At the PBE level, Ti3V2CN4 (R3m) (+1.8% shear strain between [0001] and [1-100]) shows a computed band-gap energy of 0.00 eV. At the PBE+SOC level, NaLiMg2Pd2H6 (P-3m1) shows a V/N of 11.7 Å3/atom. According to CHGNet 0.3.0 (machine-learned potential), ordered Ga0.5Al0.5P (R3m) (-1.2% biaxial strain in the (0001) plane) has a strain energy of 1.630 meV atom⁻¹ and a direction-averaged in-plane stress σip (positive for tension) of -0.969 GPa. At the PBEsol level, LiZn2InSe4 (I-42m) (at 0.5 GPa) shows an average electron effective mass of 0.14 m₀. According to r²SCAN, YInAlN3 (P3m1) (remark: without LO-TO splitting) has a maximum zone-center phonon frequency (no LO-TO splitting) of 649 cm-1. At the MACE-MPA-0 (machine-learned potential) level, rutile nickelous fluoride (P4_2/mnm) (+0.8% biaxial strain in the (001) plane) shows a min. optical phonon freq. at Γ (imag. as negative) of 53.86 cm-1. According to r2SCAN+rVV10, W3Mo2CrN6 (C2/m) (+2.4% biaxial strain in the (001) plane) has a DOS within ~0.4 eV of EF of 0.387 states/eV per atom, a spin polarization near the Fermi level of 8.49 % and a highest spin magnetic moment among all atomic sites of 2.608 Bohr magnetons. At the HSE06@PBE level, willemite-II Si3N4 (I-43d) shows a computed band-gap energy of 5.54 eV. In experiments on Si3N4 (amorphous), the band gap is 5.0 eV (298 K). According to Stillinger-Weber (force field), ordered ZnSe0.5S0.5 (P-4m2) (+2% biaxial strain in the (001) plane, other dimensions held) (remark: without LO-TO splitting) has a maximum zone-center phonon frequency (no LO-TO splitting) of 424 cm-1. At the PBEsol level, InAlAsSb (Pmm2) shows a D_calc of 4.930 g cm⁻³, an average distance from each atom to its closest neighbor of 2.584 Å, an a-axis length of 4.298 Å, a unit cell dimension b of 4.341 Å, a unit cell dimension c of 6.110 Å and an avg. NN distance at the In site (4 neighbors) of 2.714 Å. At the HSEsol level, a 2D slab of ScSb3SeTe5 (remark: doubtful) shows an electron affinity (EA) of 4.37 eV. According to PBEsol, AgCoAl (I4mm) has a DOS within ~0.2 eV of EF of 0.482 states/eV per atom. At the PBE level, rock salt yttrium(III) nitride shows a computed min. direct gap of 0.613 eV. In experiments on it, the smallest direct gap is 1.45 eV (powder, optical absorption edge). At the PET-OMat-S (machine-learned potential) level, Ti3MoN2 (Pc) shows an E_form of -1.11 eV per atom. According to PBE+D3, wurtzite cadmium(II) selenide (-1.5% uniaxial strain along [0001]) has a strain energy of 1.189 meV atom⁻¹ and a uniaxial tensile stress (negative in compression) of -0.769 GPa. According to PBE, RbKSn2O3 (R-3m) (+0.5% biaxial strain in the (0001) plane) has a min. optical phonon freq. at Γ (imag. as negative) of -52.14 cm-1. According to GFN1-xTB (tight binding), IrCoNi2Si4 (Pm) (+1.2% biaxial strain in the (001) plane) (remark: doubtful: it relaxed to a cell whose proportions differ from the given one's by over 8%) has a V/N of 13.9 Å3/atom. According to PBE, Mg2GeSiN4 (Pc) (-0.75% uniaxial strain along [001]) has a computed min. direct gap of 3.506 eV. At the rev-vdW-DF2 level, a sheet of GeSb2S4 (+1% biaxial strain in its plane) shows an average distance from each atom to its closest neighbor of 2.664 Å, a thickness between the outermost atoms of 9.938 Å, a shortest Ge–X distance (X in the first shell) of 2.521 Å and a distance from Ge to its farthest first-shell neighbor of 2.521 Å. According to r²SCAN, TaNbAsP (Imm2) has a DOS within ~0.2 eV of EF of 0.136 states/eV per atom. At the LDA level, YScSi2O7 (C2) (+3.6% biaxial strain in the (001) plane) shows a mh* (harmonic average over directions) of 2.012 m₀. According to r²SCAN, InAl2BP4 (P3m1) (-0.75% uniaxial strain along [0001]) has a min. optical phonon freq. at Γ (imag. as negative) of 55.92 cm-1. According to GW (G0W0@PBE), InGaAlP3 (Imm2) (+3% biaxial strain in the (001) plane) has a computed min. direct gap of 1.945 eV. At the mBJ level, NaCrO2 (sodium chromium oxide) (C2/m) (+3% biaxial strain in the (001) plane, other dimensions held) shows a mh* (harmonic average over directions) of 2.916 m₀ and a highest spin magnetic moment among all atomic sites of 2.730 Bohr magnetons. At the PET-OMat-S (machine-learned potential) level, PdAg3 (I4/mmm) (+1.5% uniaxial strain along [001]) shows a min. optical phonon freq. at Γ (imag. as negative) of 111.1 cm-1. At the PET-OMat-S+D3(BJ) (machine-learned potential) level, Cs2MnS2 (Ibam) (-1% uniaxial strain along [001]) shows a strain energy of 0.446 meV atom⁻¹ and a uniaxial tensile stress (negative in compression) of -0.444 GPa. At the WC level, ordered Na0.5Li0.5S (P6_3/mmc) (-1.5% biaxial strain in the (0001) plane) shows a V/N of 19.0 Å3/atom. According to PET-OMAD-S (machine-learned potential), ordered Ge1.5Sn1.5N4 (R3) has a C44 of 49.95 GPa, a VRH Poisson's ratio of 0.323, an empirically predicted hardness HV of 7.713 GPa, a polycrystalline longitudinal sound velocity of 5.602 km s⁻¹, a transverse acoustic velocity vT in polycrystalline form of 2.864 km s⁻¹ and a Debye temperature (elastic) of 405.6 K. According to RPBE, a sheet of FeCrO4 has a magnetic moment of 0.70 μB per atom. According to PBEsol, InGa2Sb2As (P3m1) has a DOS within ~0.2 eV of EF of 0.084 states/eV per atom. According to GFN1-xTB (tight binding), ordered Sn0.625Si0.375 (P3m1) has a bulk modulus B of 56 GPa. At the PBEsol level, MnS (manganous sulfide) (P6_3/mmc) (-3.6% uniaxial strain along [0001]) shows an average electron speed at the Fermi level of 2.595 10⁵ m/s and a highest spin magnetic moment among all atomic sites of 3.707 Bohr magnetons. Measurements on unstrained MnS (α, Fm-3m) find an ordered moment of 5 μB (for Mn, 4.2 K).